GGA-PBEsol gives the (001) surface of α-Sn (Fd-3m) (13.1 Å film, hydrogen-capped) an electron affinity χ of 4.35 eV. GGA-PBE predicts that a (100)-oriented Pb4SnS4Se surface (I4mm, No. 107) (6.4 Å slab) has an electron affinity χ of 3.97 eV. HSE06@PBE predicts that a (110)-oriented GeSiO4 surface (C2221, No. 20) (5.0 Å slab) has an electron affinity χ of 3.56 eV. GGA-PBE gives a (11-20)-oriented InAl2P2As surface (P3m1, No. 156) (8.0 Å slab) an electron affinity χ of 4.15 eV. r2SCAN+rVV10 predicts that a sheet of VSn2S6 (C2/m) (2 layers) (remark: doubtful: the cells may differ in a second way, such as a distortion that only some of them made, so their differences needn't come from the stated change) has an electron affinity χ of 6.20 eV. DFT-LDA predicts that an atomically thin sheet of As2Te3 (C2/m, No. 12) (2 monolayers) has an electron affinity χ of 4.45 eV. SCAN gives the (100) surface plane of SnSi2 (tin silicide) (C2/m, No. 12) (slab thickness 12.3 Å, H-passivated) an electron affinity χ of 3.80 eV. GGA-PBE gives the (100) surface plane of LiBeAs (lithium beryllium arsenide) (P4/nmm, No. 129) (7.5 Å slab) an electron affinity χ of 2.82 eV. rev-vdW-DF2 gives a sheet of α-GeSe (Pnma) (1 layer) an electron affinity χ of 3.54 eV. In experiments on GeSe (Pnma), the electron affinity is 4.27 eV (ionisation energy less the band gap). GGA-PBE gives the (11-20) surface of NaAlSSe (R3m) (12.6 Å film) an electron affinity χ of 2.85 eV. WC predicts that an atomically thin sheet of PbBrI (P3m1, No. 156) (1 layer thick) (remark: doubtful) has an electron affinity χ of 3.88 eV. GGA-PBEsol gives a (001)-oriented tetragonal rutile SnO2 surface (9.6 Å slab) an electron affinity χ of 5.98 eV. In experiments on SnO2 (P42/mnm), the electron affinity is 4.8 eV. GGA-PBEsol gives a (001)-oriented Ge surface (slab thickness 13.0 Å, H-passivated) an electron affinity χ of 3.93 eV. GGA-PBE gives the (100) surface plane of MgZnO2 (magnesium zinc oxide) (Pmn21, No. 31) (6.6 Å slab) an electron affinity χ of 3.59 eV. GGA-PBE gives a (100)-oriented BaClBr surface (P4/nmm, No. 129) (7.4 Å slab) an electron affinity χ of 2.36 eV. GGA-PBE gives a (100)-oriented beta-GaAlO3 surface (C2/m, No. 12) (11.8 Å slab) an electron affinity χ of 3.85 eV.